formula & space group & system & theory & remark & result & experiment \\
\hline
tetragonal Au$_{5}$HfY$_{4}$ & P4/mmm & - & DFT-PBEsol & - & mean atomic volume 22 Å3/atom & - \\
tetragonal RuBaPF & P4/nmm & - & MS-PBEl & - & density of states within about 0.2 eV of the Fermi energy 0.251 states/eV per atom & - \\
tetragonal PbScBa$_{6}$O$_{2}$ & I4/mmm & - & DFT-r2SCAN & - & calculated bandgap energy 0.0 eV & - \\
tetragonal C$_{4}$H$_{12}$Cl$_{2}$CoN$_{20}$ & P4nc & at 4 GPa & DFT-PBEsol & without LO-TO splitting & highest Γ-point phonon frequency 3431 cm⁻¹ & - \\
orthorhombic Pt$_{2}$Ti$_{4}$Si$_{3}$Ge & Amm2 & - & DFT-r2SCAN & - & density of states within about 0.2 eV of the Fermi energy 0.575 states/eV per atom & - \\
tetragonal Cr$_{2}$C & I4/mcm & on the lattice of Cr2B & DFT-r2SCAN & - & density of states within about 0.2 eV of the Fermi energy 0.839 states/eV per atom & - \\
cubic LaP$_{2}$ & Fm$\bar{3}$m & - & DFT-HSE06 & - & softest optical mode frequency at q = 0 (negative if unstable) 182.5 cm⁻¹ & - \\
cubic TiSb & P2$_{1}$3 & - & DFT-PBEsol & - & mass per unit volume 7.395 g/cm^3; mean nearest-neighbour (NN) spacing 2.764 Å; lattice parameter along the a axis 5.341 Å; mean bond length between the Ti site and its 13 nearest neighbours 3.056 Å & - \\
C2H9N4Te4P & Cc & - & HSE06+D3(BJ) & - & CBM effective mass 1.05 m_0 & - \\
monoclinic Ni$_{4}$PtFe$_{3}$ & C2/m & - & PET-OMat-S (machine-learned potential) & - & K$_{0}$ 167 GPa & - \\
cubic Na$_{2}$O & Fd$\bar{3}$m & -2% biaxial strain in the (111) plane & r²SCAN+D3(BJ)-ATM & - & energy relative to the unstrained structure 1.879 meV/atom; mean biaxial stress (tension positive) -0.365 GPa & - \\
pyrochlore-type In$_{2}$Si$_{2}$O$_{7}$ & - & +2% biaxial strain in the (001) plane & MACE-MPA-0+D3(BJ) (machine-learned potential) & - & energy relative to the unstrained structure 10.81 meV/atom; mean biaxial stress (tension positive) 8.675 GPa & - \\
rhombohedral CuSr$_{2}$O$_{2}$I & R$\bar{3}$m & -0.8% biaxial strain in the (0001) plane & sX-LDA & - & calculated minimum direct band gap 3.633 eV & - \\
hexagonal GaS & P6$_{3}$/mmc & started as wurtzite & PET-OMat-S (machine-learned potential) & - & formation enthalpy -0.3 eV/atom & GaS (hexagonal, P63/mmc): formation enthalpy = -209.2 kJ/mol (298 K) \\
rhombohedral Sn$_{2}$ZnMgO$_{6}$ & R3 & - & DFT-r2SCAN & - & formation enthalpy -2.1 eV/atom & - \\
C6N6Te3 & P21/m & - & rVV10 & - & mass per unit volume 3.614 g/cm^3; mean nearest-neighbour (NN) spacing 1.448 Å; lattice parameter along the a axis 7.535 Å; lattice parameter b 6.303 Å; lattice constant c 10.75 Å; β (conventional cell) 104.1 ° & - \\
A15 AuV$_{3}$ & - & -1% uniaxial strain along [001] & SCAN & - & density of states within about 0.2 eV of the Fermi energy 1.536 states/eV per atom & - \\
orthorhombic ZnTa$_{2}$ & Fmmm & - & vdW-DF-cx & - & density of states within about 0.2 eV of the Fermi energy 0.793 states/eV per atom; mean carrier speed at the Fermi energy 4.591 10⁵ m/s & - \\
trigonal B$_{2}$PAs & P3m1 & +1.2% biaxial strain in the (0001) plane & HSE06@PBE & - & calculated minimum direct band gap 3.050 eV & - \\
1T-TiTe$_{2}$ & P$\bar{3}$m1 & +0.5% uniaxial strain along [11-20] & HSE06+D3(BJ) & - & mean atomic volume 25 Å3/atom & unstrained TiTe2 (P-3m1): volume = 26.76 Å³/atom (diffraction) \\
orthorhombic C$_{13}$H$_{16}$Ru & P2$_{1}$2$_{1}$2$_{1}$ & at 2 GPa & HSE06+D3 & - & lattice parameter along the a axis 7.446 Å; lattice parameter b 10.57 Å; lattice constant c 11.70 Å; mass per unit volume 1.972 g/cm^3; mean nearest-neighbour (NN) spacing 1.130 Å; distance from carbon to the closest atom in its first coordination shell 1.077 Å & C13H16Ru (P212121): a = 7.83, b = 11.043, c = 12.354 Å (single crystal, 150 K, single-crystal X-ray diffraction, on the paper's own axes) \\
trigonal Al$_{2}$MgGeO$_{6}$ & P$\bar{3}$m1 & -2.4% biaxial strain in the (0001) plane, other dimensions held & r²SCAN+D3(BJ) & - & energy relative to the unstrained structure 19.12 meV/atom; mean biaxial stress (tension positive) -12.40 GPa & - \\
ZrTi3Se8 & R-3m & - & HSE06+D3(BJ) & - & formation enthalpy -1.3 eV/atom & - \\
LuNbSe4 & C2/c & -0.5% biaxial strain in the (001) plane & DFT-PBEsol & - & density of states within about 0.4 eV of the Fermi energy 0.199 states/eV per atom; energy relative to the unstrained structure 0.401 meV/atom; mean biaxial stress (tension positive) -0.481 GPa & - \\
tetragonal Co$_{3}$IrZr$_{2}$Si$_{4}$ & P$\bar{4}$m2 & - & DFT-PBEsol & - & formation enthalpy -0.9 eV/atom & - \\
tetragonal AuRbC$_{2}$ & P4/mmm & - & DFT-PBEsol & - & mean atomic volume 26 Å3/atom & - \\
monoclinic Ba$_{2}$SiTeSe$_{3}$ & P2$_{1}$/m & - & DFT-HSE06 & - & formation enthalpy -1.6 eV/atom & - \\
monoclinic In$_{3}$PAs$_{2}$ & Pm & Pm order with 44% unlike pairs & QSGW & doubtful: the k-mesh, or the interpolation on it, may be too coarse & calculated bandgap energy 0.7 eV & In3PAs2 (alloy, F-43m): band gap = 0.7 eV (0 K, transmission edge and photoluminescence) \\
MgZn6S6Se & R3m & at 1.5 GPa & DFT-r2SCAN & - & CBM effective mass 0.20 m_0 & - \\
UAs & Pm-3m & - & DFT (LDA) & - & Θ$_{D}$ (elastic) 196.4 K & - \\
orthorhombic GaRu & Immm & - & DFT-PBEsol & - & polycrystalline transverse sound velocity 2.702 km s⁻¹; Θ$_{D}$ (elastic) 374.4 K & - \\
orthorhombic Al$_{2}$CuAgSe$_{4}$ & Pmm2 & - & DFT-PBEsol & doubtful: it relaxed to a cell whose proportions differ from the given one's by over 8% & mean atomic volume 23 Å3/atom & - \\